Computed values

[r2SCAN] MgZrTiO₅ (Amm2): a = 10.23 Å, b-axis lattice constant = 3.871 Å, unit cell dimension c = 10.06 Å
[PBE] GaInAsSb (P3m1): a = 4.385 Å, unit cell dimension c = 21.52 Å
[r2SCAN] PbGe (F-43m), Bi_Pb defect, 12.5% Bi: a = 6.371 Å, average distance from the impurity site to the 4 nearest atoms = 2.814 Å, relative change in mean atomic volume = 1.231 %
[PBEsol] Sr₂HfTiO₆ (I4/m), In_Ti defect, 1 in 4: a = 5.671 Å, unit cell dimension c = 8.023 Å, average distance from the impurity site to the 6 nearest atoms = 2.103 Å, relative change in mean atomic volume = 2.244 %
[PBE] tetragonal HfO₂, F_O defect, 6.25% F: a = 3.606 Å, unit cell dimension c = 5.203 Å, average distance from the impurity site to the 2 nearest atoms = 2.133 Å, relative change in mean atomic volume = 0.482 %
[PBE] ferroelectric orthorhombic ZrO₂: a = 5.324 Å, b-axis lattice constant = 5.098 Å, unit cell dimension c = 5.128 Å, mass density = 5.880 g/cm^3, mean nearest-neighbor separation = 2.076 Å, smallest interatomic separation = 2.045 Å [measured: a = 5.26, b = 5.068, c = 5.077 Å (diffraction, on the paper's own axes); ZrO2 (monoclinic, P21/c): density 5.65 g/cm³]
[r2SCAN] In₂Al₂P₃As (Pm), Te_As defect, 1 in 4: a = 7.044 Å, b-axis lattice constant = 4.052 Å, unit cell dimension c = 7.119 Å, average distance from the impurity site to the 4 nearest atoms = 2.764 Å, relative change in mean atomic volume = 1.695 %
[r2SCAN] orthorhombic perovskite ScAlO₃, Hf_Sc defect, 12.5% Hf: a = 5.264 Å, b-axis lattice constant = 7.175 Å, unit cell dimension c = 4.953 Å, average distance from the impurity site to the 8 nearest atoms = 2.229 Å, relative change in mean atomic volume = 0.507 %
[PBEsol] BaPtZnGa (R3m): a = 4.403 Å, unit cell dimension c = 16.98 Å
[PBEsol] ordered Cd₀.₂Zn₀.₈Se (R3m): a = 4.041 Å, unit cell dimension c = 49.84 Å
[PBEsol] Zn₂HgSeTe₂ (P3m1): a = 4.294 Å, unit cell dimension c = 10.62 Å
[PBEsol] W3MoSi8 (Immm): a = 4.525 Å, b-axis lattice constant = 7.817 Å, unit cell dimension c = 9.050 Å, mass density = 9.048 g/cm^3, mean nearest-neighbor separation = 2.592 Å, smallest interatomic separation = 2.582 Å